DFT results

HSE06 predicts that CdHgSeTe (R3m) has a calculated band gap of 0.29 eV.
HSE06@PBE predicts that ordered Cd0.75Zn0.25Se (P2_1) (+0.5% uniaxial strain parallel to [001]) has a calculated band gap of 1.55 eV.
PBE+D3(BJ) predicts that In2Se (I4/mmm) (on the lattice of Ag2Se) has a calculated band gap of 0.00 eV.
PBEsol predicts that ordered W0.75Mo0.25O3 (P4) has a calculated band gap of 0.73 eV.
LDA predicts that ordered Sn1.5Si1.5P4 (P-6) (at 1.5 GPa) has a calculated band gap of 0.00 eV.
PBE predicts that MnNbP2 (P-3m1) (on the lattice of MnVP2) has a calculated band gap of 0.00 eV.
HSE06@PBE gives Ba5As3H (P6_3/mcm) a calculated band gap of 1.10 eV.
TPSS gives Zn3SSeTe (Cm) (-1.6% uniaxial strain along [010]) a calculated band gap of 1.10 eV.
PBEsol predicts that PtGe (F-43m) (at 4 GPa) has a calculated band gap of 0.00 eV. When PtGe (Pnma) at ambient pressure is measured, the band gap is 0 eV (a metal, no gap).
PBE0 gives In2AlSb3 (I-4m2) a calculated band gap of 1.44 eV.
GW (G0W0@LDA) gives ordered MgS0.5Se0.5 (P-4m2) (ε_biax = -2% in the (001) plane) a calculated band gap of 3.98 eV.
PBE+D3(BJ) gives PtSSe (P2_1/m) a calculated band gap of 0.00 eV.
r2SCAN predicts that HfMo2Cr (P2/m) has a calculated band gap of 0.00 eV.
GW (G0W0@LDA) predicts that WMoS2Se2 (P3m1) (+4.5% biaxial strain in the (0001) plane) (remark: doubtful) has a calculated band gap of 0.69 eV. Experiment gives WMoS2Se2 (alloy, P63/mmc) an optical gap of 1.74 eV (nanostructure, UV-Vis absorbance).
AM05 predicts that Zn4SnSiO8 (P2/m) has a calculated band gap of 1.54 eV.
HSE06@PBE gives HfGeO4 (I4_1/a) a calculated band gap of 6.21 eV.